First-principles data

When Sb at the Se position (Sb(Se)) (site 1 of 2) in hexagonal TiNbW2S4Se4 (P-6m2) (dopant: Sb, 6.25%) is calculated with PBE+D3(BJ), the a-axis length is 3.292 Å, the c-axis length is 24.38 Å, the ⟨d_NN⟩ (dopant site, 3-fold coordination) is 2.803 Å and the per-atom volume change ΔV/V_0 is -0.268 %.
We ran GGA-PBE on the (101) surface of γ-TiCu (P4/nmm) (11.1 Å film) and found that its average DOS within approximately ±0.2 eV of the Fermi level is 0.900 states/eV per atom.
We ran PBE+D3(BJ) on the (11-20) surface of CuPt-ordered GaAlAs2 (R3m) (slab thickness = 12.2 Å) and found that its E_vac − E_CBM is 3.98 eV.
We ran GGA-PBEsol on Bi at the Ge position (Bi(Ge)) in monoclinic GeSiO4 (P2_1/c) (1 out of 8) and found that its total spin magnetic moment of the cell is 0.924 μB and its highest spin moment of any atom is 0.212 μB.
In experiments on GaS (P63/mmc), the ionisation energy is 6.5 eV (ultraviolet photoemission in ultrahigh vacuum). We ran revPBE+D3 on a two-dimensional structure of β-GaS (3-layer-thick film) and found that its IP is 5.59 eV.
When Ge7Si3 (Cm) is calculated with SCAN, the calculated maximum bandgap in the neighbourhood of the Fermi energy is 0.712 eV and the calculated E_LUMO − E_HOMO is 0.712 eV.
We ran GGA-PBEsol on the (110) surface of orthorhombic TiNbGe4 (F222) (slab thickness = 8.6 Å) and found that its workfunction is 4.15 eV.
In experiments on NiSi2 (Fm-3m), a = 5.395 Å (fluorite) and the density is 4.8 g/cm³ (300 K). When fluorite-type NiSi2 is calculated with GGA-PBEsol, the a-axis length is 5.389 Å, the density is 4.876 g/cm3, the average nearest-neighbor distance is 2.333 Å and the average distance from Ni to its 8 nearest neighbors is 2.333 Å.